1. copper zinc tin sulphide in Pmc21, no. 26: DFT-PBEsol enthalpy of formation -0.45 eV per atom [measured: Cu2ZnSnS4 (I-4): formation enthalpy = -0.6058 eV/atom]
2. ScSr2O3F in P4/nmm, no. 129: DFT-r2SCAN directional harmonic mean hole mass ⟨1/m_h*⟩⁻¹ 1.700 m0
3. MoNb2ZrC4 in R-3m, no. 166: DFT-r2SCAN theoretical band gap E_g 0.00 eV
4. In5GaP3Sb3 in P3m1, +2.4% uniaxial strain along [0001]: DFT-HSE06 theoretical band gap E_g 0.00 eV